Computed values

osmium (Os) in P6_3/mmc, hexagonal
functional: DFT-r2SCAN
length of lattice vector a: 2.738 Å
lattice parameter c: 4.316 Å
experiment: a = 2.74, c = 4.32 Å (hcp, 298 K)

1T-titanium disulfide
functional: HSEsol
volume per atom: 19.2 Å3/atom
experiment: volume = 19.14 Å³/atom (diffraction)

GdCOB (Ca4GdO(BO3)3) in Cm, monoclinic
functional: optB88-vdW
calculated smallest direct gap: 3.26 eV

beryllium (Be) in P6_3/mmc, hexagonal
functional: DFT-r2SCAN
length of lattice vector a: 2.261 Å
lattice parameter c: 3.571 Å
experiment: a = 2.28, c = 3.57 Å (hexagonal close packing)

BaSn5 in P6/mmm
functional: PBE+D3
volume per atom: 29.3 Å3/atom

Ga2SnGeS6 in Fdd2, on the r2SCAN+rVV10 structure
functional: G0W0 from PBE
calculated energy band gap: 2.37 eV

rock-salt ScN in Fm-3m
functional: HSEsol
calculated energy band gap: 0.79 eV
experiment: band gap = 0.9 eV

β-sodium disulfide
functional: revPBE+D3
volume per atom: 20.8 Å3/atom
experiment: Na2S2 (R-3m): volume = 26.23 Å³/atom (diffraction)

zincochromite (zinc chromite)
functional: DFT (LDA)
ε_inf: 7.16

In2Li2SiS6 in Cc, monoclinic, structure from r2SCAN relaxation
functional: PBE0
calculated smallest direct gap: 3.96 eV
experiment: band gap = 3.61 eV (powder)

barium magnesium fluoride (BaMgF4) in Cmc2_1, orthorhombic
functional: r2SCAN+rVV10
single-crystal elastic constant C33: 105 GPa
single-crystal elastic constant C44: 25.7 GPa
single-crystal elastic constant C66: 34.3 GPa

tetragonal potassium bifluoride
functional: BLYP
remark: without LO-TO splitting
highest Γ-point phonon frequency: 1348 cm^-1
experiment: highest zone-centre phonon = 1450 cm⁻¹ (infrared absorption between 90 and 293 K)

RbTi2(PO4)3 in R-3c
functional: r2SCAN+D4, Reuss's bound, as under hydrostatic pressure
bulk modulus B_0: 124 GPa
experiment: bulk modulus = 104 GPa (R-3c, single crystal, high-pressure single-crystal XRD)

wurtzite BeO in P63mc, on the r2SCAN structure
functional: r2SCAN0
calculated smallest direct gap: 10.89 eV
experiment: band gap = 10.6 eV

HoPO4 in I41/amd
functional: LAK
remark: without LO-TO splitting
highest Γ-point phonon frequency: 1054 cm^-1
experiment: highest zone-centre phonon = 1057 cm⁻¹ (Raman)

MgAl2O4 spinel in Fd-3m
functional: r2SCAN+D4
remark: the highest polar mode's
TO phonon wavenumber at the Brillouin zone centre: 683 cm^-1

full-Heusler GaVCo2
functional: PBE+D3
spin moment at the Co site: 0.92 μ_B
spin moment at the V site: 0.22 μ_B

marcasite-type ruthenium diphosphide in Pnnm, orthorhombic, structure from r2SCAN relaxation
functional: DFT-HSE06
calculated energy band gap: 1.06 eV
experiment: band gap = 1.0 eV (powder, 300 K, handbook value)

cubic hafnium(IV) nitride
functional: optB86b-vdW
single-crystal elastic constant C33: 454 GPa
single-crystal elastic constant C44: 136 GPa
single-crystal elastic constant C66: 136 GPa

triclinic copper tungstate in P-1, triclinic
functional: r2SCAN0
ΔH_f: -1.83 eV/atom
experiment: formation enthalpy = -1105 kJ/mol (298 K)

monazite-type europium phosphate
functional: HSE06+D3
calculated energy band gap: 3.13 eV

perovskite potassium magnesium fluoride
functional: RPBE
bulk modulus B_0: 57 GPa
experiment: bulk modulus = 75.11 GPa (cubic perovskite, 293 K, adiabatic, from single-crystal elastic constants, ultrasonic pulse)

skutterudite cobalt triantimonide
functional: vdW-DF-cx
bulk modulus B_0: 94 GPa
experiment: bulk modulus = 82 GPa (skutterudite, 298 K, 95% dense)

alpha-aluminum
functional: revPBE+D3
volume per atom: 15.4 Å3/atom
experiment: volume = 16.60 Å³/atom (diffraction)

chalcopyrite copper indium telluride, at the r2SCAN+rVV10 geometry
functional: r2SCAN+rVV10 with independent particles and HSE06's gap
remark: at long wavelengths
refractive index: 3.20
birefringence: 0.0836
experiment: refractive index = 3.4 (chalcopyrite)

karrooite (magnesium dititanate) in Cmcm, orthorhombic
functional: vdW-DF-cx
aggregate shear modulus: 73.2 GPa
polycrystalline elastic modulus E: 192 GPa
orientation-averaged Poisson's ratio: 0.310
single-crystal elastic constant C11: 315 GPa
single-crystal elastic constant C12: 153 GPa
single-crystal elastic constant C13: 106 GPa
experiment: Young's modulus = 241 GPa (polycrystal)

sulvanite-type copper niobium sulfide
functional: DFT-r2SCAN
volume per atom: 20.6 Å3/atom
experiment: volume = 20.80 Å³/atom (294 K, diffraction)

platinum diselenide (PtSe2) in P-3m1, trigonal
functional: r2SCANh
volume per atom: 23.4 Å3/atom
experiment: volume = 20.18 Å³/atom (diffraction)

magnesium thiogallate (MgGa2S4) in C2/c, monoclinic, structure from r2SCAN relaxation
functional: r2SCAN with independent particles and HSE06's gap, where absorption reaches 1 per μm
calculated optical band gap energy: 3.45 eV

Ni3Sn4 in C2/m
functional: PBE+D3
volume per atom: 17.7 Å3/atom
experiment: volume = 17.86 Å³/atom (diffraction)

manganese germanium diphosphide (MnGeP2) in I-42d, tetragonal
functional: vdW-DF-cx
spin moment at the Mn site: 3.31 μ_B

antifluorite potassium oxide
functional: vdW-DF2
length of lattice vector a: 6.511 Å
experiment: a = 6.44 Å (fluorite, X-ray diffraction)